Crystal & Symmetry & Case & Functional & Remark & Result & measured \\
\hline
LiTiRhPb & F-43m & on the lattice of LiZrRhPb & TASK & - & computed smallest direct gap 1.576 eV & - \\
SnHfMoS6 & P3m1 & - & LDA & - & density of states within about 0.2 eV of the Fermi level 0.211 states/eV per atom & - \\
rhombohedral Li3NbS3Se & R3m & - & LAK & doubtful: it includes the strain energy of another functional's geometry & energy of formation -1.33 eV/atom & - \\
cubic TaRuFeIn & F-43m & same cell size and shape as TaRuFeAl & r2SCAN & - & shear modulus (Hill average) 157.3 GPa; Young's modulus (Hill average) 409.6 GPa; elastic constant C11 523.2 GPa; elastic constant C12 253.8 GPa; elastic constant C44 174.6 GPa; largest spin moment on one atom 0.000 μB & - \\
Na2AgTl3S6 & C2/m & +0.75% biaxial strain in the (001) plane & PET-MAD-S 1.6 (machine-learned potential) & - & volume 21.9 Å³/atom & - \\
wurtzite ZnSe & P63mc & +3% uniaxial strain along [11-20] & HSE06 & - & lattice constant a 4.021 Å; lattice constant c 6.568 Å; density 5.108 g/cm³; mean distance to the nearest neighbour 2.468 Å; shortest distance from Se to its first shell of neighbours 2.468 Å; longest distance from Se to its first shell of neighbours 2.489 Å & unstrained ZnSe (wurtzite, P63mc): a = 4.01, c = 6.54 Å, density 5.266 g/cm³ \\
cubic CaMnO3 & Pm-3m & - & PBEsol & not the ground state & energy of formation -2.30 eV/atom & CaMnO3 (Pnma): formation enthalpy -1238 kJ/mol, or -2.566 eV/atom (powder) \\
CaAgCl6 & R-3m & on the lattice of BaAgCl6 & v2-sregTM & - & density of states within about 0.2 eV of the Fermi level 0.286 states/eV per atom & - \\